{"compound": "cadmium oxide CdO", "space_group": "#225", "system": "-1% biaxial strain in the (001) plane", "method": "v2-sregTM", "density of states within about 0.2 eV of the Fermi level [states/eV per atom]": 0.160, "mean Fermi velocity [10⁵ m/s]": 2.115}
{"compound": "CrAs2Se6", "space_group": "#146", "method": "rev-vdW-DF2", "density of states within about 0.2 eV of the Fermi level [states/eV per atom]": 0.517, "largest spin moment on one atom [μB]": 2.466}
{"compound": "InAlPSb", "space_group": "#11", "system": "+2% biaxial strain in the (001) plane", "method": "GGA-PBEsol", "density of states within about 0.2 eV of the Fermi level [states/eV per atom]": 0.298, "mean in-plane stress, positive in tension [GPa]": 1.597}
{"compound": "CeCO", "space_group": "C2/m", "method": "PBEsol+SOC", "density of states within about 0.2 eV of the Fermi level [states/eV per atom]": 1.644}
{"compound": "strontium manganese germanide SrMnGe", "space_group": "#129", "method": "HSE06", "density of states within about 0.2 eV of the Fermi level [states/eV per atom]": 0.359, "spin polarisation near the Fermi level [%]": 10.62, "largest spin moment on one atom [μB]": 3.941, "lab value": "ordered moment 3.29 μB (for Mn, at a low temperature, by neutron diffraction)"}
{"compound": "La-Cu-Ga compound LaCu2Ga", "space_group": "#194", "method": "HSE06", "density of states within about 0.2 eV of the Fermi level [states/eV per atom]": 0.561}
{"compound": "Ni-Hg-Al compound Ni3HgAl2", "space_group": "#123", "method": "LAK", "density of states within about 0.2 eV of the Fermi level [states/eV per atom]": 0.464}
{"compound": "W-Pt-Ni compound WPt2Ni2", "space_group": "#12", "method": "LDA", "density of states within about 0.2 eV of the Fermi level [states/eV per atom]": 0.791}
{"compound": "cubic Mn3Ga", "space_group": "#225", "method": "HSE06", "density of states within about 0.2 eV of the Fermi level [states/eV per atom]": 0.317, "spin polarisation near the Fermi level [%]": -7.65, "largest spin moment on one atom [μB]": 4.427, "lab value": "Mn3Ga (I4/mmm): ordered moment 3 μB (powder, for Mn, neutron diffraction)"}
{"compound": "Au6In2Ge", "space_group": "C2/m", "system": "on the lattice of Au6In2Ag", "method": "SG4", "density of states within about 0.2 eV of the Fermi level [states/eV per atom]": 0.353}
{"compound": "beta-ZrSi", "method": "HSE06", "density of states within about 0.2 eV of the Fermi level [states/eV per atom]": 0.219, "mean Fermi velocity [10⁵ m/s]": 5.708}
{"compound": "Mn3Al2Si", "space_group": "Cmmm", "method": "HSE06", "density of states within about 0.2 eV of the Fermi level [states/eV per atom]": 0.410, "spin polarisation near the Fermi level [%]": -43.53, "largest spin moment on one atom [μB]": 3.893}
{"compound": "YScAu2Cd2", "space_group": "P4/mmm", "system": "+3% biaxial strain in the (110) plane", "method": "M06-SX", "density of states within about 0.2 eV of the Fermi level [states/eV per atom]": 0.278}
{"compound": "Hf-Fe-Pb compound Hf2FePb", "space_group": "#63", "method": "HSE06", "density of states within about 0.2 eV of the Fermi level [states/eV per atom]": 0.337, "spin polarisation near the Fermi level [%]": -4.60, "largest spin moment on one atom [μB]": 2.392}
{"compound": "KMn4As3", "space_group": "P4/mmm", "method": "r²SCAN", "density of states within about 0.2 eV of the Fermi level [states/eV per atom]": 0.634, "spin polarisation near the Fermi level [%]": -18.71, "largest spin moment on one atom [μB]": 4.129}
{"compound": "chromium germanide Cr7Ge", "space_group": "#200", "system": "+1% biaxial strain in the (111) plane", "method": "HISS", "density of states within about 0.2 eV of the Fermi level [states/eV per atom]": 0.465, "energy relative to the unstrained cell [meV/atom]": 1.364, "mean in-plane stress, positive in tension [GPa]": 1.952}
{"compound": "Rh-Ni compound Rh2Ni7", "space_group": "#69", "method": "PBEsol+SOC", "density of states within about 0.2 eV of the Fermi level [states/eV per atom]": 1.479, "largest spin moment on one atom [μB]": 0.711, "largest orbital moment on one atom, in size [μB]": 0.052}
{"compound": "Pd-Fe-Pt compound Pd3FePt4", "space_group": "#123", "method": "LDA", "density of states within about 0.2 eV of the Fermi level [states/eV per atom]": 1.425, "spin polarisation near the Fermi level [%]": 4.70, "largest spin moment on one atom [μB]": 2.671}
{"compound": "Ru-Pt-Al compound RuPt3Al4", "space_group": "#123", "method": "GGA-PBEsol", "density of states within about 0.2 eV of the Fermi level [states/eV per atom]": 0.271, "shear modulus (Hill average) [GPa]": 77.91, "Young's modulus (Hill average) [GPa]": 208.0, "elastic constant C11 [GPa]": 314.0, "elastic constant C12 [GPa]": 138.0, "elastic constant C13 [GPa]": 185.5}
{"compound": "lanthanum indium silicide La2InSi2", "space_group": "#12", "method": "vdW-DF-cx", "density of states within about 0.2 eV of the Fermi level [states/eV per atom]": 0.469}
{"compound": "Pt-Sn compound Pt5Sn2", "space_group": "#123", "system": "-1% uniaxial strain along [110]", "method": "SG4", "density of states within about 0.2 eV of the Fermi level [states/eV per atom]": 0.198, "energy relative to the unstrained cell [meV/atom]": 1.273, "uniaxial stress, positive in tension [GPa]": -2.299}
{"compound": "La2Ti2HfZrPt4", "space_group": "C222", "system": "on the lattice of La2Sc2HfZrPt4", "method": "HSEsol+SOC", "density of states within about 0.2 eV of the Fermi level [states/eV per atom]": 0.644}
{"compound": "MnNF", "space_group": "#31", "system": "at 4 GPa", "method": "GGA-PBEsol", "remark": "doubtful: it relaxed to a cell whose proportions differ from the given one's by over 8%", "density of states within about 0.2 eV of the Fermi level [states/eV per atom]": 0.524, "largest spin moment on one atom [μB]": 1.635}
{"compound": "V-Cr-Mn compound V4CrMn", "space_group": "#123", "system": "+2.4% biaxial strain in the (100) plane", "method": "BLYP", "density of states within about 0.2 eV of the Fermi level [states/eV per atom]": 0.850}